DFT results

[CHGNet 0.3.0 (machine-learned potential)] Mn (No. 166), at 10 GPa (remark: without LO-TO splitting): highest Γ-point phonon frequency = 259 1/cm
[DFT (LDA)] AgHg2GaS4 (I-42m), -1% biaxial strain in the (001) plane (remark: doubtful: the gap is so narrow that the bands may be crossed or inverted): theoretical min. direct gap = 0.056 eV
[DFT (LDA)] beta-Sn, -1% biaxial strain in the (110) plane: mean atomic volume = 26 Å3/atom; vs lab value: unstrained Sn (I41/amd): volume = 27.06 Å³/atom (298 K, diffraction)
[DFT-r2SCAN] Ba1 N4 Sn2 Sr1 (No. 82), +0.5% uniaxial strain along [110] (remark: without LO-TO splitting): highest Γ-point phonon frequency = 675 1/cm